Simulation summary

crystal; space group; case; observed; theory; remark; volume [Å³ per atom]
Ga₃P₂As; P3m1; -; -; SevenNet-l3i5 (machine-learned potential); -; 22
BaFeO₃; Pm-3m; spins antiparallel between neighbouring (001) planes; BaFeO3 (R3m): volume = 13.08 Å³/atom (293 K, diffraction); DFT (PBEsol); -; 12
Sc₂Mn₂N₃Cl₃; P-6m2; -; -; DFT (PBE); -; 16
delafossite AgTaN₂; -; +2% biaxial strain parallel to (0001); -; DFT (PBE); -; 14
willemite-II Si₃N₄; -; at 4 GPa; Si3N4 (P63/m) at ambient pressure: volume = 10.40 Å³/atom (295 K, diffraction); MS2; -; 9
Pb₂HfSnO₆; I4/m; +0.8% biaxial strain parallel to (100); -; DFT (PBEsol); -; 14
MnCo; R-3m; +1% uniaxial strain along [11-20]; -; DFT (PBE); -; 11
Ta₄Ru₂N₃; C2/m; +0.75% biaxial strain parallel to (001); -; MACE-MPA-0 (machine-learned potential); -; 13
InGaSTe; Fmmm; at 4 GPa; -; DFT (PBEsol); doubtful: the k-mesh, or the interpolation on it, may be too coarse; 22
HInO₂; Pmn2₁; -; volume = 9.80 Å³/atom (diffraction); DFT (PBEsol); -; 10
rhombohedral BaTiO3; R3m; -; volume = 12.84 Å³/atom (diffraction); r2SCAN meta-GGA; -; 13
MoReS₄; P-3m1; at 1 GPa; -; PBE+D3(BJ); -; 17